DFT results

[DFT (r2SCAN)] Ca4IrCu in C2/c, (001) slab, slab thickness = 10.6 Å: work function = 2.73 eV
[DFT-PBEsol] NbV2Ga2 in C2/m, (001) surface, 4.8 Å film: net moment = 0.72 μB/atom
[DFT-PBEsol] Nb2V2CN3 in P3m1 (remark: without LO-TO splitting): top optical phonon = 737 cm-1
[hybrid DFT (HSE06)] Cs2MnSnTe4 in Fddd, (001) slab, slab thickness = 12.7 Å: calculated band gap = 1.66 eV
[DFT (r2SCAN)] Ta3B4 in Immm, Pd substituting for Ta (7-fold site), 1 in 15: lattice constant a = 3.117 Å, lattice constant b = 3.295 Å, lattice constant c = 14.03 Å, mean distance from the doped site to its 7 nearest neighbours = 2.413 Å, change in volume per atom = -0.153 %
[N12-SX] GaAl4P4As in Imm2: calculated band gap = 2.14 eV
[PET-OMAD-S (machine-learned potential)] ZrAuIn in P6_3mc: bulk modulus = 102 GPa
[DFT-PBEsol] TeO3 in R-3c, Lu substituting for Te, 12.5% Lu: net spin moment of the cell = 3 μB, largest spin moment on one atom = 0.256 μB
[vdW-DF-cx] ScAgSe2 in P2_12_12_1, (001) slab, slab thickness = 6.5 Å: ionization energy = 6.13 eV
[hybrid DFT (HSE06)] La2W2O9 in P-1, Bi incorporated on the W sublattice (5-fold site), on 1 of 4 sublattice sites: calculated widest gap near the Fermi level = 2.187 eV, calculated gap between filled and empty levels = 2.187 eV, net spin moment of the cell = 1 μB, largest spin moment on one atom = 0.626 μB
[PBEsol+D3] Zn2AlInN2O2 in Pc: energy of formation = -1.25 eV/atom
[HISS] Ti5Sn3 in P6_3/mcm, As incorporated on the Sn sublattice, As doping level: 8.33%: density of states within about 0.4 eV of the Fermi level = 0.458 states/eV per atom
[rVV10] Sn2PtSe6 in P-31m: calculated smallest direct gap = 0.353 eV
[r2SCAN+D3(BJ)] Cs3Au2I in C2/c (remark: doubtful: it includes the strain energy of another functional's geometry): energy of formation = -0.81 eV/atom
[DFT (r2SCAN)] Ti4TaRu3Al2 in P4mm, (110) slab, slab thickness = 8.5 Å: calculated band gap = 0.00 eV
[DFT (r2SCAN)] HfV2Ga4 in I4/mmm: density of states within about 0.2 eV of the Fermi level = 0.337 states/eV per atom
[hybrid DFT (HSE06)] SrAgO2 in P4/mmm, Mn incorporated on the Ag sublattice, on 1 of 8 sublattice sites (remark: doubtful: the cells may differ in a second way, such as a distortion that only some of them made, so their differences needn't come from the stated change): density of states within about 0.4 eV of the Fermi level = 0.075 states/eV per atom
[DFT (LDA)] Ba5Zn4Ga in P4/mmm, (101) slab, slab thickness = 11.7 Å: calculated band gap = 0.00 eV
[r2SCAN+D4] NaBeSb in P6_3/mmc, (11-20) slab, slab thickness = 8.3 Å: electron affinity = 3.15 eV
[mTASK] rock salt plutonium antimonide, (001) slab, slab thickness = 15.3 Å: net moment = 2.51 μB/atom
[SevenNet-l3i5 (machine-learned potential)] barium dioxide in Immm: volume = 19.0 Å³/atom; vs expt.: BaO2 (I4/mmm): volume 16.33 Å³/atom (diffraction)
[DFT (r2SCAN)] Nb2PtSi2 in P4/mbm, neutral Nb-site vacancy, calculated in a cell of 30 atoms: density of states within about 0.4 eV of the Fermi level = 0.470 states/eV per atom
[hybrid DFT (HSE06)] PtPd3Bi8 in R-3, Ag substituting for Bi (next to 1 Bi and 3 Pd), 1 in 16: substitution energy = 0.96 eV
[HSEsol] HgGaTeI in P3m1, sheet, 1 layer: mean electron mass = 0.13 m_e
[mBEEF] La6CSb2 in Fm-3m, (111) slab, slab thickness = 5.8 Å: calculated band gap = 0.00 eV
[hybrid DFT (HSE06)] Au3Sn3Bi in R-3, (0001) surface, 12.1 Å film: work function = 4.58 eV
[MS1] ZnCd3Si4As8 in C2 (remark: doubtful: it includes the strain energy of another functional's geometry): energy of mixing from ZnSiAs2 and CdSiAs2 in the I-42d structure = 8.752 meV/atom
[DFT (LDA)] AgBSe2, Ge incorporated on the B sublattice in a sheet, on 1 of 8 sublattice sites (remark: doubtful): net spin moment of the cell = 0.000 μB, largest spin moment on one atom = 0.000 μB
[hybrid DFT (HSE06)] LaPd in Pnma: density of states within about 0.4 eV of the Fermi level = 0.592 states/eV per atom
[PBEsol+SOC] UAsS in P4/nmm, (100) slab, slab thickness = 3.8 Å: density of states within about 0.2 eV of the Fermi level = 1.920 states/eV per atom, largest spin moment on one atom = 0.812 μB, largest orbital moment on one atom, in size = 1.129 μB
[DFT (r2SCAN)] chalcopyrite cadmium silicon diarsenide in I-42d (remark: doubtful): static permittivity = 13.9
[DFT (r2SCAN)] Cd3Se2Te in Fdd2: lattice constant a = 8.874 Å, lattice constant b = 26.61 Å, lattice constant c = 12.54 Å